We ran DFT-PBEsol on neutral interstitial P in Al₇P₄As₃ (P1) (calculated in a cell of 28 atoms) (remark: doubtful) and found that its computed largest energy gap near the Fermi level is 0.656 eV. When a neutral vacancy on the Al sublattice in Mg₄Au₅Al (P4/mmm) (calculated in a cell of 40 atoms) is calculated with DFT-r2SCAN, the average outward displacement of the defect's nearest neighbors is -0.097 Å and the largest host-atom relaxation distance is 0.132 Å. When Ca₄PdPt₃In₂ (P1) is calculated with PET-OMAD-S (machine-learned potential), the atomic volume is 22.1 Å3/atom. When the MgYNi₂Si₂(112̄0) surface (P3̄m1) (8.1-Å-thick slab) is calculated with DFT-PBEsol, the density of states within about 0.2 eV of the Fermi energy is 0.642 states/eV per atom. We ran DFT (LDA) on Mg at the Co position in Co₂ZrSi₂ (I4/mmm) (1 of 10 replaced) (remark: doubtful: it includes the strain energy of another functional's geometry) and found that its substitution energy E_sub is 2.67 eV. We ran DFT-PBEsol on P at the S position (site 1 of 3) in a sheet of InAlS₃ (1 of 24 replaced) (remark: doubtful) and found that its CBM depth below vacuum is 5.75 eV. We ran DFT-r2SCAN on InGa₅Bi₆ (C2/m) and found that its mean nearest-neighbour (NN) distance of indium for a coordination number of 12 is 3.367 Å and its mean nearest-neighbour (NN) distance of gallium for a coordination number of 12 is 3.362 Å. When Ba₂Pd₅B₄ (C2/m) is calculated with DFT-HSE06, the density of states within about 0.4 eV of the Fermi energy is 0.205 states/eV per atom. When Ta substituting for Ti in Zr2TiGa2 (C2/m) (1 in 7) is calculated with vdW-DF-cx, the density of states within about 0.4 eV of the Fermi energy is 0.938 states/eV per atom. We ran r²SCAN+D3(BJ) on N at the C position in Nb₂CSSe (P3m1) (1 of 7 replaced) and found that its length of lattice vector a is 3.295 Å, its c-axis lattice parameter is 8.785 Å, its average distance from the impurity site to the 6 nearest atoms is 2.255 Å and its volume change per atom is 0.022 %. When In₅AlAs₃Sb₃ (Amm2) is calculated with SevenNet-l3i5 (machine-learned potential), the Voigt–Reuss–Hill shear modulus is 10.76 GPa, the VRH-averaged elastic modulus E is 29.62 GPa, the polycrystalline Poisson's ratio ν (Hill average) is 0.377, the polycrystalline P-wave velocity is 2.955 km s⁻¹, the transverse elastic wave velocity in the polycrystal is 1.314 km s⁻¹ and the ΘD (elastic) is 148.1 K. We ran MS0 on ordered Ba₀.₅Ca₀.₅Ga₃Si₀.₅Ge₀.₅ (Amm2) (remark: doubtful: it includes the strain energy of another functional's geometry) and found that its energy relative to the composition-weighted average of Ba₂Ga₆SiGe and Ca₂Ga₆SiGe in their Amm2 forms is 7.313 meV atom⁻¹. We ran DFT-HSE06 on a neutral Sr vacancy (12-fold site) in Sr3Mg2Au4Ga2 (P-3m1) (33-atom cell, from the pure elements) (remark: doubtful: it includes the strain energy of another functional's geometry) and found that its ΔEf is 2.98 eV. When Hf₃Zr₂TiAg₆ (Cmm2) is calculated with DFT-HSE06, the formation energy per atom is -0.09 eV atom⁻¹. When ordered Pb₂CdSe₂.₅Te₀.₅ (P3̄m1) is calculated with DFT-PBEsol, the Voigt–Reuss–Hill shear modulus is 26.21 GPa, the VRH-averaged elastic modulus E is 68.17 GPa, the second-order elastic constant C11 is 88.94 GPa, the second-order elastic constant C12 is 37.98 GPa and the second-order elastic constant C13 is 44.02 GPa. We ran MACE-MPA-0 (machine-learned potential) on V₂WMo₂ (R3̄m) and found that its compression modulus is 282 GPa. We ran HSE06+D3 on a sheet of Pt3PdS8 (R-3m) (1 layer) and found that its CBM depth below vacuum is 4.92 eV. As measured, TiSi2 (Fddd) has a volume of 14.14 Å³/atom (diffraction). We ran PET-OMat-S (machine-learned potential) on C49 TiSi2 (Cmcm) and found that its atomic volume is 14.4 Å3/atom. When the Mn₂Te₃(101̄1) surface (P6₃/mcm) (4.0-Å-thick slab) is calculated with DFT-HSE06, the largest local spin magnetic moment μ_spin is 4.153 μ_B. We ran DFT-r2SCAN on ordered In₀.₂₅Al₀.₁₂₅Ga₀.₆₂₅Sb₀.₂₅As₀.₇₅ (Fmm2) and found that its direction-averaged hole mass mh (harmonic mean) is 0.082 m₀ and its energy relative to the composition-weighted average of InAl₃SbAs₃ and InGa₃SbAs₃ in their Pmm2 forms is 5.629 meV atom⁻¹. We ran DFT-r2SCAN on TaNb7O12 (R3) and found that its electron effective mass m* is 2.60 m₀. When the ordered Hf₁.₅Zr₀.₅BiP(112̄0) surface (P3m1) (7.6-Å-thick slab) is calculated with DFT-PBEsol, the WF is 4.10 eV. When a neutral vacancy on the Se sublattice (3-fold site) in Ti₄MnSe₈ (I4̄m2) (calculated in a cell of 26 atoms) is calculated with DFT-r2SCAN, the density of states within about 0.4 eV of the Fermi energy is 0.357 states/eV per atom, the near-EF spin polarization is 76.46 %, the total spin magnetic moment of the cell is 16 μ_B and the largest local spin magnetic moment μ_spin is 4.325 μ_B. We ran DFT-r2SCAN on the ScNbRuRh(110) surface (F4̄3m) (8.9-Å-thick slab) and found that its surface energy σ is 1.79 J m-2.